## monoclinic NbV<sub>3</sub>O<sub>8</sub> (Cm), magnetic moments reversed on every other (010) plane
DFT (PBEsol) results
volume: 11.7 Å³/atom

## rhombohedral Ti<sub>4</sub>Co<sub>7</sub>Ge<sub>3</sub>Si<sub>3</sub> (R3m), (0001) in-plane biaxial strain of -1%
DFT (PBEsol) results
volume: 12.2 Å³/atom

## monoclinic MgZn<sub>2</sub>O<sub>3</sub> (Cm), (001) in-plane biaxial strain of +2%
DFT (PBE) results
volume: 12.6 Å³/atom

## MnP-type nickel monosilicide (Pnma), (001) in-plane biaxial strain of -0.8%
PET-OMat-S (machine-learned potential) results
remark: doubtful: it relaxed to a cell whose proportions differ from the given one's by over 8%
volume: 12.0 Å³/atom
measured: unstrained NiSi (Pnma): volume 12.09 Å³/atom (diffraction)

## orthorhombic ordered InP<sub>0.25</sub>As<sub>0.75</sub> (Pmm2)
MACE-MPA-0 (machine-learned potential) results
volume: 28.9 Å³/atom

## cubic lanthanum aluminium oxide (Pm-3m), (001) in-plane biaxial strain of +2%
DFT (PBE) results
volume: 11.4 Å³/atom
measured: unstrained LaAlO3 (Pm-3m): volume 11.08 Å³/atom (diffraction)

## tetragonal SrCu<sub>2</sub>O<sub>2</sub> (I4<sub>1</sub>/amd), (110) in-plane biaxial strain of +2%
r2SCAN meta-GGA results
volume: 14.9 Å³/atom

## hexagonal RbMg<sub>3</sub>NiF<sub>9</sub> (P-6c2)
PBE+U results
volume: 18.2 Å³/atom

## PdAs (Cmc21)
DFT (PBEsol) results
volume: 16.9 Å³/atom

## orthorhombic FePtPdNi (Pmmm)
DFT (PBE) results
volume: 13.7 Å³/atom

## trigonal SrZn<sub>2</sub>Sb<sub>2</sub> (P-3m1)
AM05 results
volume: 26.8 Å³/atom
measured: volume 27.06 Å³/atom (diffraction)

## rhombohedral Ti<sub>2</sub>Ni<sub>2</sub>InP (R3m)
revPBE+U results
volume: 15.5 Å³/atom